DD-r2SCANH run on paraelectric antimony sulfoiodide, phosphorus at the antimony position (P_Sb), substitution level 1/8 finished: computed widest gap near the Fermi level = 2.399 eV, computed gap between filled and empty levels = 2.399 eV; vs experimental value: undoped SbSI (paraelectric orthorhombic Pnma): band gap 1.89 eV (single crystal, 300 K, optical absorption spectroscopy)
HSE06+D3(BJ) run on CdSnZnO3 (P21/m), Cu substituting for Zn, 1 in 4 (remark: doubtful: it includes the strain energy of another functional's geometry) finished: substitution energy = 1.7 eV
HISS run on orthorhombic MoInO₄ (Cmmm) (remark: doubtful) finished: mean electron effective mass = 2.05 m_e
r2SCAN+SOC run on tetragonal Hf₂RuSi₂ (P4/mbm), (100) face, film thickness 15.6 Å (remark: doubtful: it includes the strain energy of another functional's geometry) finished: surface energy = 2.5 J/m2
optB88-vdW run on TiPt2Al (P4/mmm) finished: density of states within about 0.4 eV of the Fermi level = 0.711 states/eV per atom
LAK run on tetragonal La₂Pd₄Ge₃As (P4mm), neutral lanthanum vacancy (V_La) (next to 8 Ge and 8 Pd), 30-atom supercell, elemental reference states (remark: doubtful: it includes the strain energy of another functional's geometry) finished: formation energy = 4.1 eV
HISS run on NbNi2Al5 (I4/mmm), (100) surface, 7.9 Å film (remark: doubtful: it includes the strain energy of another functional's geometry) finished: surface energy = 2.0 J/m2
PET-OMat-S (machine-learned potential) run on SrAu3Si2 (C2/m) finished: lowest optical phonon at the zone centre (negative if imaginary) = 36.10 cm⁻¹
r2SCAN+D3(BJ) run on tetragonal CaNbRh₂ (P4/mmm) finished: density of states within about 0.2 eV of the Fermi level = 0.758 states/eV per atom, mean Fermi velocity = 2.862 10⁵ m/s
LDA run on tetragonal Y₃Fe₂B₂N₃ (I4/mmm), (100) face, film thickness 3.4 Å (remark: doubtful) finished: spin polarisation near the Fermi level = -18.77 %
r2SCAN+rVV10 run on orthorhombic SrNi₂Ga₂ (Fddd), (001) face, film thickness 9.4 Å finished: surface energy = 1.7 J/m2
PBEsol run on orthorhombic YIrZn (Cmcm) finished: density of states within about 0.4 eV of the Fermi level = 0.489 states/eV per atom
PBEsol run on trigonal In₃PSb₂ (P-3m1), (11-20) face, film thickness 6.0 Å finished: mean distance to the nearest neighbour = 2.824 Å, distance between the film's outermost nuclei = 5.299 Å, shortest distance between two atoms = 2.596 Å
MACE-MPA-0+D3(BJ) (machine-learned potential) run on monoclinic Mg₂SnGe₂O₈ (C2/m) finished: bulk modulus = 145 GPa
rev-vdW-DF2 run on rhombohedral IrCo₂Al₄ (R-3m), (0001) face, film thickness 12.9 Å finished: density of states within about 0.2 eV of the Fermi level = 0.595 states/eV per atom
HISS run on monoclinic Mg₂CdTe₃ (Cc), (010) face, film thickness 13.7 Å finished: computed smallest direct gap = 3.194 eV